Calculated properties

ordered AlAs0.8Sb0.2 (space group #119), uniaxial ε_[001] = +1%, ε_⊥ = 0 | PBEsol | E_strain 0.702 meV per atom | uniaxial stress (+ tensile, − compressive) 0.989 GPa
ZrTe2 (zirconium(IV) telluride) (space group #11) | PBEsol | θ_D from elastic constants 201.9 K
titanium tantalum carbide TiTa2C2 (space group #71) | r2SCAN | atomic volume 13 Å³ per atom
gallium aluminum phosphide Ga2AlP3 (space group #21), same cell size and shape as Ga2AlAs3 | DD-RSH-CAM | calculated lowest direct band-gap energy E_dir 2.135 eV
zinc-blende cadmium(II) sulfide, sheared by +2.25% between the [001] and [110] axes | PBEsol (remark: doubtful) | ε_s 10; vs expt.: unstrained CdS (P63mc): static permittivity = 9.5 (298 K)
InGaPSb (space group #160), +1.2% uniaxial strain parallel to [0001] | HSE06 | electronic DOS in a window of about ±0.2 eV centered on the Fermi energy 0.035 states/eV per atom | E_strain 1.325 meV per atom | uniaxial stress (+ tensile, − compressive) 1.290 GPa
ordered Cs0.5Na0.5Br (space group #166), at 3 GPa | HISS | calculated E_g 5.9 eV
ordered ZnS0.25Se0.75 (space group #121), +1% uniaxial strain parallel to [001] | LDA | calculated lowest direct band-gap energy E_dir 1.541 eV
strontium tin sulfide Sr2SnS4 (space group #40) | HSE06 | calculated E_g 3.6 eV
Ga6P3AsSb2 (space group #156) | PBEsol | frequency of the lowest Γ-point optical mode (negative values denote imaginary frequencies) 33.89 cm-1 | average lattice thermal conductivity at 300 K 16.29 W/(m·K) | κ_lat ⊥ c at 300 K 19.70 W/(m·K) | mean κ_lat of the monoisotopic crystal at T = 300 K 16.66 W/(m·K)
K3AuC4N4 (space group #161) | GW (G0W0 from r2SCAN) | calculated E_g 7.0 eV
ScRbO2 (space group P63/mmc) | DD-r2SCANH | calculated lowest direct band-gap energy E_dir 3.842 eV
Zn3In2O6 (space group R3m) | PBEsol+D3 | atomic volume 13 Å³ per atom
SnGeSi (space group P-3m1), +4.5% biaxial strain in the (0001) plane, other dimensions held | HSE06 | calculated E_g 0.0 eV
magnesium mercury zinc telluride MgHg2ZnTe4 (space group #160) | PBEsol | atomic volume 33 Å³ per atom
Ga3P2Sb (space group Cm) | HSE06 | calculated lowest direct band-gap energy E_dir 0.627 eV; vs expt.: Ga3P2Sb (alloy, F-43m): band gap = 1.65 eV (film)